DFT results

Q: What does r2SCAN give for Sr4CoFeN4 (Cm, No. 8)?
A: The cell volume per atom is 18.1 Å³/atom.

Q: What does r²SCAN+rVV10 give for anti-CdCl2-type Cs2O (R-3m, No. 166)?
A: The cell volume per atom is 31.9 Å³/atom.
Experiment gives it a volume of 33.10 Å³/atom (diffraction).

Task: estimate the r2SCAN result for Ba5Pd2Pb (I4/mcm, No. 140).
Answer: cell volume per atom 38.4 Å³/atom

Task: estimate the r2SCAN result for K2IrH5 (Fmm2, No. 42).
Answer: cell volume per atom 17.1 Å³/atom

Task: estimate the r²SCAN+U result for VO(OH) (Pc).
Answer: cell volume per atom 8.3 Å³/atom

Q: What does r2SCAN give for orthorhombic perovskite LaTiO2N (Imma, No. 74)?
A: The cell volume per atom is 12.2 Å³/atom.

Task: estimate the r²SCAN+U+rVV10 result for CoTcCl6 (R3, No. 146).
Answer: cell volume per atom 23.1 Å³/atom

Q: What does PBEsol give for LaRh3Ga2 (P6/mmm)?
A: The cell volume per atom is 17.1 Å³/atom.

Q: What does r2SCAN give for CsPd3Bi5 (P6mm, No. 183)?
A: The cell volume per atom is 31.5 Å³/atom.

Task: estimate the r2SCAN result for RbBaCoH6 (F-43m, No. 216).
Answer: cell volume per atom 14.0 Å³/atom

Task: estimate the PBE result for VAu2 (P6/mmm, No. 191).
Answer: cell volume per atom 16.6 Å³/atom
Experimentally, VAu2 (Cmcm) has a volume of 15.93 Å³/atom (diffraction).

Q: What does HSE06 give for Na2TiS3 (C2/m, No. 12)?
A: The cell volume per atom is 19.5 Å³/atom.

Q: What does r²SCAN+rVV10 give for RaPtI6 (R-3, No. 148)?
A: The cell volume per atom is 37.5 Å³/atom.

Q: What does r2SCAN give for ZnMnF6 (R-3, No. 148)?
A: The cell volume per atom is 11.7 Å³/atom.

Q: What does r²SCAN+rVV10 give for NH4HCO2 (Pc, No. 7)?
A: The cell volume per atom is 8.3 Å³/atom.

Task: estimate the r²SCAN+rVV10 result for CrVAsBr2 (P-3m1, No. 164).
Answer: cell volume per atom 21.5 Å³/atom

Q: What does HSE06+D3 give for tetragonal Ruddlesden-Popper Sr3Hf2O7 (I4/mmm, No. 139)?
A: The cell volume per atom is 14.3 Å³/atom.

Task: estimate the r²SCAN+U result for V2SiO6 (Fdd2, No. 43).
Answer: cell volume per atom 10.8 Å³/atom

Task: estimate the r2SCAN result for RbLi4NbO5 (P-1, No. 2).
Answer: cell volume per atom 11.1 Å³/atom

Q: What does r²SCAN+U+rVV10 give for RbCoCl4 (C2/c, No. 15)?
A: The cell volume per atom is 24.5 Å³/atom.

Q: What does HSE06 give for Cu6TaNbS8 (P-4m2, No. 115)?
A: The cell volume per atom is 21.6 Å³/atom.

Task: estimate the r²SCAN+rVV10 result for MgIn2Se4 (Fd-3m, No. 227).
Answer: cell volume per atom 25.7 Å³/atom

Q: What does r2SCAN give for LaNiH7 (P6_3/mmc, No. 194)?
A: The cell volume per atom is 7.2 Å³/atom.

Q: What does r²SCAN+rVV10 give for IrSbAs (P2_1/c, No. 14)?
A: The cell volume per atom is 19.7 Å³/atom.

Task: estimate the HSE06+D3 result for AgAuS (Cmcm).
Answer: cell volume per atom 19.7 Å³/atom

Q: What does r²SCAN+rVV10 give for AgP3 (I-42d, No. 122)?
A: The cell volume per atom is 19.3 Å³/atom.

Q: What does r²SCAN+U give for FeAlF5 (C2/c, No. 15)?
A: The cell volume per atom is 11.6 Å³/atom.
In experiments on FeAlF5 (Immm), the volume is 11.71 Å³/atom (diffraction).

Q: What does r2SCAN give for LiGaSnF6 (R3, No. 146)?
A: The cell volume per atom is 13.5 Å³/atom.

Task: estimate the r²SCAN+U result for Ni8O9 (Immm, No. 71).
Answer: cell volume per atom 9.5 Å³/atom

Q: What does r²SCAN+U+rVV10 give for OsMoBr6 (Pmm2)?
A: The cell volume per atom is 28.1 Å³/atom.

Q: What does r²SCAN+D4 give for CdXe2Br2 (R-3m)?
A: The cell volume per atom is 39.8 Å³/atom.

Q: What does r2SCAN give for RbScSiO4 (R-3)?
A: The cell volume per atom is 15.8 Å³/atom.